Simulation summary

Pt2AlO4 in #227 / PBE (remark: doubtful) / average DOS within approximately ±0.4 eV of the Fermi level: 0.995 states/eV per atom
NaLiNb2O6 in #146, shear strain of +2.25% between the [0001] and [11-20] directions / PBE0 / calculated band-gap energy: 5.25 eV
MgZnO2 in #31, -3% [010] uniaxial strain / rigid-ion Morse (force field) / lowest zone-center optical phonon frequency (negative if imaginary): 115.9 cm^-1
HfZrSe4, isolated sheet / LDA / EA: 5.38 eV
tetra-auricupride (AuCu) / rev-vdW-DF2 / volume per atom: 14.8 Å³/atom [measured: volume 14.39 Å³/atom (diffraction)]
aluminum antimonide in #59, ε_biax = -0.8% in the (100) plane / WC / average DOS within approximately ±0.2 eV of the Fermi level: 0.492 states/eV per atom / ⟨vF⟩: 7.142 10⁵ m/s
Nb2TiVO8 in #8, +0.75% [010] uniaxial strain / PBEsol / longest V bond length in the first coordination shell: 2.185 Å / mean transverse normal strain: -0.285 %
scandium niobate in #65, shear strain of +2.4% between the [100] and [001] directions / PET-OMat-S (machine-learned potential) / strain energy per atom: 2.618 meV per atom / shearing stress (τ): 2.814 GPa
LiTaO3 in Cmcm / SevenNet-0 (machine-learned potential) / Voigt–Reuss–Hill shear modulus: 20.30 GPa / VRH Young's modulus: 55.13 GPa / relative energy E_rel (reference: R3c structure): 146.0 meV per atom [measured: LiTaO3 (R3c): Young's modulus 200 GPa (approximate value); LiTaO3 (trigonal, R3c): shear modulus 92.02 GPa (298 K, Hill average of single-crystal elastic constants)]
HfSi3C4 in #156, under 3 GPa / mBJ / hole eff. mass (directional harmonic avg.): 0.499 m_e
In2Ga2SeTe3 in #42, ε_biax = -3% in the (100) plane / MACE-MPA-0 (machine-learned potential) / volume per atom: 29.1 Å³/atom
Pb2TiSnO6 in #25, ε_biax = +2.4% in the (001) plane / LDA / calculated lowest direct bandgap: 1.806 eV
GeSnSe4, sheet, +3.2% biaxial strain in its plane / r2SCAN / EA: 5.82 eV
Sr2HfTiO6 in #124 / MACE-MPA-0 (machine-learned potential) (remark: without LO-TO splitting) / highest-frequency Γ mode without LO–TO splitting: 842 cm^-1
Y3InGaN5 in #160 / SevenNet-l3i5 (machine-learned potential) / K0: 180 GPa
GeSb2Se2Te2, sheet, -1% uniaxial strain in its plane, at right angles to a shortest lattice vector / HSE06@PBE / calculated lowest direct bandgap: 1.036 eV